Ga2AlN3 (Immm), -3% uniaxial strain along [100] | HSE06@PBE | computed minimum direct band gap: 2.796 eV; vs measured: Ga2AlN3 (alloy, P63mc): band gap 4.09 eV (film, photoluminescence peak)
diamond-cubic Ge (Fd-3m), at 1.5 GPa | PBE0 | computed minimum direct band gap: 1.634 eV
2H-GaP | B3LYP | computed minimum direct band gap: 2.583 eV; vs measured: GaP (wurtzite, P63mc): band gap 2.13 eV (nanostructure, 4 K)
chalcopyrite AgGaSe2 (I-42d) | HSE06@PBE | computed minimum direct band gap: 1.312 eV; vs measured: band gap 1.83 eV (chalcopyrite, 300 K)
SnMgO2, sheet, +3% uniaxial strain along a shortest lattice vector, other dimensions held | PW91 | computed minimum direct band gap: 3.118 eV
ordered HfS1.5Se0.5 (P3m1), +3% biaxial strain in the (0001) plane | HSE06 | computed minimum direct band gap: 2.255 eV
ZrTiPd2Sn2 (P-4m2), at 4 GPa | GW (G0W0 from PBE) | computed minimum direct band gap: 0.607 eV
cubic perovskite PbSnO3 (Pm-3m) | GW (G0W0 from PBE) | computed minimum direct band gap: 3.233 eV; vs measured: PbSnO3 (Fd-3m): band gap 2.8 eV (powder, UV-vis diffuse reflectance)
ordered In0.5Al0.5N (Cm), +2.4% biaxial strain in the (100) plane, other dimensions held | HSE06@PBE | computed minimum direct band gap: 1.988 eV; vs measured: In0.5Al0.5N (alloy, wurtzite, P63mc): optical gap 2.56 eV (film, sputtered on sapphire, degenerate n-type 10^20-10^21 cm-3, Burstein-Moss shifted)
PbSrHfSnO6 (Pmmm), at 6 GPa | HSE06@PBE | computed minimum direct band gap: 4.744 eV
ordered Zr0.75Ti0.25S2, sheet, on the lattice of HfZr3S8 | HSE06 | computed minimum direct band gap: 1.717 eV
K4ZnP2 (R-3m) | LDA | computed minimum direct band gap: 0.884 eV
Ba3In2O6 (I4/mmm) | PBE | computed minimum direct band gap: 1.567 eV
Sn5S2SeTe2 (I4mm), at 3 GPa | PBE (remark: doubtful: the gap is so narrow that the bands may be crossed or inverted) | computed minimum direct band gap: 0.185 eV
2H-WSSe (P6_3mc) | GW (G0W0 from LDA) (remark: doubtful) | computed minimum direct band gap: 2.136 eV; vs measured: WSSe (alloy, P63/mmc): optical gap 1.77 eV (1 layer, micro-photoluminescence peak)
Ba4Zr3TiO12 (P4/mmm) | PBEsol | computed minimum direct band gap: 2.044 eV